- trigonal Ga<sub>2</sub>AlSbAs<sub>2</sub> (space group P3m1, #156): DFT (PBE) volume 25.7 Å³ per atom
- rhombohedral La<sub>2</sub>TiBiO<sub>6</sub> (space group R3, #146), pressure: 4 GPa: DFT (PBEsol) change in volume -7.927 %
- Sn3SiC2 (space group P3m1), at 4 GPa: rVV10 volume 18.5 Å³ per atom
- monoclinic In<sub>2</sub>GaB<sub>3</sub>N<sub>6</sub> (space group Cm, #8): DFT (PBEsol) mean distance from the B site to its 4 nearest neighbours 1.672 Å
- Li2HgGeO4 (space group C222_1, orthorhombic), -1.5% uniaxial strain along [010]: DFT (PBEsol) volume 12.5 Å³ per atom
- Pb2Sn2S3Se (space group Pm), +4.5% shear strain between [010] and [100]: DFT (PBE) energy relative to the unstrained cell 3.565 meV/atom, shear stress 0.958 GPa
- monoclinic Br<sub>2</sub>Cl<sub>3</sub>F<sub>3</sub> (space group Cm, #8), under biaxial strain of +2.25% in the (001) plane: PBE+D3(BJ) strain normal to the (001) plane -1.482 %
- HfNbO4 (space group Pc): PET-OMat-S (machine-learned potential) shear modulus (Hill average) 87.91 GPa, Young's modulus (Hill average) 230.3 GPa, Poisson's ratio (Hill average) 0.310, longitudinal speed of sound in a polycrystal 6.296 km/s, transverse speed of sound in a polycrystal 3.305 km/s, elastic Debye temperature 487.1 K
- HgZnSTe (space group P3m1): DFT (PBEsol) volume 26.5 Å³ per atom
- tetragonal Hf<sub>2</sub>Nb<sub>2</sub>TiC<sub>5</sub> (space group I4mm, #107): LDA (VWN) density of states within about 0.2 eV of the Fermi level 0.283 states/eV per atom
- hexagonal Ta<sub>7</sub>Fe<sub>6</sub>B<sub>8</sub> (space group P6/m, #175): DFT (PBE) volume 10.8 Å³ per atom
- tetragonal hafnium(IV) oxide, under biaxial strain of -3% in the (001) plane: HSE06@PBE theoretical smallest direct gap 6.561 eV; vs experiment: unstrained HfO2 (monoclinic, P21/c): smallest direct gap = 5.61 eV (powder, 300 K, diffuse reflectance)
- PtTe2, sheet, +4% biaxial strain in its plane: DFT (PBEsol) lowest optical phonon at the zone centre (negative if imaginary) 126.0 cm⁻¹
- LiNbO3-type ZnGeO3 (space group R3c): GLLB-SC electron effective mass 0.25 electron masses
- cubic FePtMn<sub>2</sub> (space group F-43m, #216): DFT (PBEsol) volume 12.6 Å³ per atom
- orthorhombic triiron boride (space group Cmcm, #63): DFT (PBE) theoretical band gap 0.00 eV